Mn3FeS6 (R-3) was studied in r2SCAN, where its magnetization M equals 0.70 μ_B/atom. Within r2SCAN, KBaAlH6 (F-43m) is found to have a magnetization M of 0.00 μ_B/atom. BaAs2P (P-1) was studied in r²SCAN+rVV10, where its magnetization M equals 0.00 μ_B/atom. MgHg2Se3 (Imm2) was studied in r²SCAN+U, where its magnetization M equals 0.00 μ_B/atom. YMgSb (I4/mmm) was studied in r²SCAN+rVV10, where its magnetization M equals 0.00 μ_B/atom. Within r²SCAN+U, InVO2 (C2/m) (remark: the magnetic order is undecided) is found to have a magnetization M of 0.00 μ_B/atom. Within r2SCAN, Pd5Au7 (C2/m) is found to have a magnetization M of 0.00 μ_B/atom. Within r²SCAN+rVV10, Ba3P2Se8 (P21/c) is found to have a magnetization M of 0.00 μ_B/atom. Within r²SCAN+rVV10, Ag2Ga2TeS3 (C2) is found to have a magnetization M of 0.00 μ_B/atom. orthorhombic SiSe2 was studied in rev-vdW-DF2, where its magnetization M equals 0.00 μ_B/atom. NiOsO4 (Cmmm) was studied in r²SCAN+U, where its magnetization M equals 0.00 μ_B/atom. pyrochlore Lu2Mn2O7 was studied in r²SCAN+U, where its magnetization M equals 0.55 μ_B/atom. In the lab, it shows a saturation moment per atom of 0.4727 μB (powder, 5 K, magnetization versus field). Within r2SCAN, Th3TlC2 (P63/mmc) is found to have a magnetization M of 0.00 μ_B/atom. rock-salt CsI was studied in r²SCAN+rVV10, where its magnetization M equals 0.00 μ_B/atom. Within r²SCAN+U, K4CoMo3O12 (P-1) is found to have a magnetization M of 0.00 μ_B/atom. NaAlMo2O8 (C2/c) was studied in r2SCAN, where its magnetization M equals 0.00 μ_B/atom. Sr3Al2O6 (C2/m) was studied in r2SCAN, where its magnetization M equals 0.00 μ_B/atom. Within r2SCAN, YMgAu (P-62m) is found to have a magnetization M of 0.00 μ_B/atom. Within r2SCAN, Ni2InSbO6 (R3) is found to have a magnetization M of 0.00 μ_B/atom. La3Ni4Si4 (Immm) was studied in r2SCAN, where its magnetization M equals 0.00 μ_B/atom. Ba2SiTe4 (P2_1/m) was studied in r²SCAN+rVV10, where its magnetization M equals 0.00 μ_B/atom. Ti2TaO6 (C2/m) was studied in r²SCAN+U, where its magnetization M equals 0.00 μ_B/atom. AgIn3Sb2Te2 (P-4m2) was studied in r2SCAN, where its magnetization M equals 0.00 μ_B/atom. Ag3BiTe4 (C2/m) was studied in r²SCAN+rVV10, where its magnetization M equals 0.00 μ_B/atom.